formula  space group  experiment  functional  result
Ga2TeS2  I41md  -  phonons at Γ and the response to a field (r²SCAN+rVV10)  static permittivity, as AMSET was given it 8.6; polar phonon's effective energy 31 meV
Ge3Te4  R-3m  -  r²SCAN+rVV10  formation energy -0.03 eV/atom
Cs2CoO3  No. 64  -  r²SCAN+U  formation energy -1.40 eV/atom
CuAu-ordered CuInS2  P-4m2  CuInS2 (I-42d): band gap = 1.5 eV (optical absorption and thermoreflectance)  hybrid DFT (HSE06)  calculated band gap 1.13 eV
ScC  No. 62  -  DFT (r2SCAN)  volume 12.4 Å³/atom
CsAgZrTe3  P21/m  -  Boltzmann equation in r²SCAN+rVV10  share of the lattice thermal conductivity that is tunnelling between modes in r2SCAN with dispersion forces at 300 K 11.75 %; ratio of the best direction's lattice thermal conductivity to the worst's at 300 K by the Boltzmann equation in r2SCAN 3.63; lattice thermal conductivity in its worst direction at 300 K by the Boltzmann equation in r2SCAN 0.42 W/(m K); mean width of the phonons, as a share of their frequency, in r2SCAN with dispersion forces at 300 K 3.9 %; mean lattice thermal conductivity at 300 K by the Boltzmann equation in r2SCAN 0.93 W/(m K)
Ba3CdO4  No. 167  -  Boltzmann equation in r²SCAN  mean width of the phonons, as a share of their frequency, at 300 K by the Boltzmann equation in r2SCAN 15.59 %
double perovskite LiLa2RuO6  -  volume = 12.20 Å³/atom (diffraction)  DFT (r2SCAN)  volume 12.3 Å³/atom
chalcopyrite LiGaTe2  -  band gap = 2.31 eV (chalcopyrite), band gap = 2.41 eV (chalcopyrite, single crystal, 298 K)  HSE06+D3  calculated least direct gap 2.83 eV; calculated band gap with spin-orbit coupling 2.16 eV; density 4.94 g/cm³; energy above competing phases -11 meV/atom
In2AlN3  No. 36  -  DFT (PBEsol)  formation energy -0.48 eV/atom
ferroelectric LiTaO3  No. 161  smallest direct gap = 4.9 eV (298 K), band gap = 4.5 eV (UV absorption edge)  hybrid DFT (HSE06)  calculated least direct gap 5.41 eV; calculated band gap with spin-orbit coupling 5.26 eV
Fe8Co2Si (20-1) surface  No. 12  -  DFT (r2SCAN)  surface energy 2.42 J/m2